First-principles data

When a (100) film of WGeSi (about 8 Å thick, with Ta for the outermost Ge) is calculated with GGA-PBEsol, the density of states within about 0.2 eV of the Fermi level is 0.690 states/eV per atom.
When CdAg₃ (100) (Pnnm, orthorhombic) (10.0 Å film) is calculated with optB86b-vdW, the density of states within about 0.2 eV of the Fermi level is 0.387 states/eV per atom.
We ran GGA-PBEsol on a (010) film of TiSi (about 8 Å thick, with Hf for the outermost Ti) and found that its density of states within about 0.2 eV of the Fermi level is 0.706 states/eV per atom.
We ran revPBE+D3(BJ) on alpha-tin(II) oxide (P4/nmm, tetragonal) and found that its density of states within about 0.2 eV of the Fermi level is 0.040 states/eV per atom.
When Ti₂SiGe (100) (C2/m, monoclinic) (4.4 Å film) is calculated with GGA-PBE, the density of states within about 0.2 eV of the Fermi level is 0.532 states/eV per atom.
When NiLiOS (112̄0) (P3m1, trigonal) (7.5 Å film) is calculated with r²SCAN+rVV10, the density of states within about 0.2 eV of the Fermi level is 0.457 states/eV per atom.
We ran GGA-PBE on PdCo (R3̄m, rhombohedral) and found that its density of states within about 0.2 eV of the Fermi level is 1.105 states/eV per atom, its mean Fermi velocity is 3.497 10⁵ m/s, its spin polarisation near the Fermi level is -75.62 % and its largest spin moment on one atom is 1.898 μB. As measured, Co0.5Pd0.5 (alloy, Fm-3m) has an ordered moment of 1.97 μB (for Co, magnetic diffuse neutron scattering).
We ran PBE+SOC on a (001) film of tungsten silicide (WSi₂) (about 12 Å thick) and found that its density of states within about 0.2 eV of the Fermi level is 0.550 states/eV per atom.
We ran r²SCAN on C49 hafnium disilicide (001) (Cmcm, orthorhombic) (7.3 Å film) and found that its density of states within about 0.2 eV of the Fermi level is 0.329 states/eV per atom.
We ran GGA-PBE on a (111) film of Ru (about 11 Å thick, with Rh for the outermost Ru) and found that its density of states within about 0.2 eV of the Fermi level is 1.355 states/eV per atom.
We ran GGA-PBE on the (001) surface of Mo (Im-3m) (7.9 Å film) and found that its density of states within about 0.2 eV of the Fermi level is 1.401 states/eV per atom.
We ran GGA-PBE on Cu3Au-type Cu₃Pd (111) (6.3 Å film) (remark: doubtful) and found that its density of states within about 0.2 eV of the Fermi level is 0.280 states/eV per atom.